FrRb₂Ag₃As₂ (R-3m, No. 166)
functional: r²SCAN
theoretical smallest direct gap: 1.587 eV

BaIrNiAg (R3m, No. 160)
functional: HSE
density of states within about 0.2 eV of the Fermi level: 0.313 states/eV per atom
mean Fermi velocity: 4.965 10⁵ m/s

InAl3Ga3P4Sb3 (Cm)
functional: DFT-LDA
remark: doubtful: it includes the strain energy of another functional's geometry
energy of formation: -0.3 eV per atom

RbNaSe (P4/nmm)
functional: MACE-MPA-0 (machine-learned potential)
volume: 32 Å³ per atom

Ba₂Zn₄Al₂SiGe (Amm2, No. 38), -1.5% uniaxial deformation along [001]
functional: r²SCAN
density of states within about 0.2 eV of the Fermi level: 0.365 states/eV per atom
energy relative to the unstrained cell: 0.970 meV/atom
uniaxial stress, positive in tension: -1.075 GPa

antiperovskite Mn₄N
functional: HISS
net moment: 3.1 μB per atom
experiment: saturation moment per atom = 0.228 μB (powder, 77 K, Faraday balance)

RbBaSb (F-43m)
functional: RPA@r²SCAN
energy of formation: -0.9 eV per atom

MgPb₂S₂Se (I4/mmm, No. 139)
functional: DFT-LDA
theoretical band gap: 0.8 eV

CdY₂ScC (P4/mmm, No. 123)
functional: DFT-LDA
remark: doubtful: it includes the strain energy of another functional's geometry
energy of formation: -0.4 eV per atom

KCoS₂ (R3m, No. 160)
functional: GGA-PBEsol
elastic Debye temperature: 425.9 K

Au2CdSnSeSTe2 (Cm)
functional: r²SCAN
density: 7.069 g/cm³
mean distance to the nearest neighbour: 2.546 Å
lattice constant a: 8.651 Å
lattice constant b: 8.826 Å
lattice constant c: 7.461 Å
β of the conventional cell: 125.2 °

Sn3Ge4C (P3m1), at 3 GPa
functional: HISS
density of states within about 0.2 eV of the Fermi level: 0.070 states/eV per atom

Ti₂MoAl₅ (Pmmm, No. 47)
functional: r²SCAN
density: 4.372 g/cm³
mean distance to the nearest neighbour: 2.722 Å
lattice constant a: 3.794 Å
lattice constant b: 4.056 Å
lattice constant c: 8.061 Å
mean distance from the Mo site to its 12 nearest neighbours: 2.801 Å

CdGaF₆ (R-3, No. 148)
functional: GGA-PBEsol
energy of formation: -2.0 eV per atom

ordered Ge₀.₅Si₀.₅O₂ (Cmmm, No. 65), under biaxial strain of -1% in the (001) plane
functional: GGA-PBEsol
theoretical smallest direct gap: 3.180 eV

NbTiSSe₃ (P3m1, No. 156)
functional: HSE06+D3(BJ)
bulk modulus: 57 GPa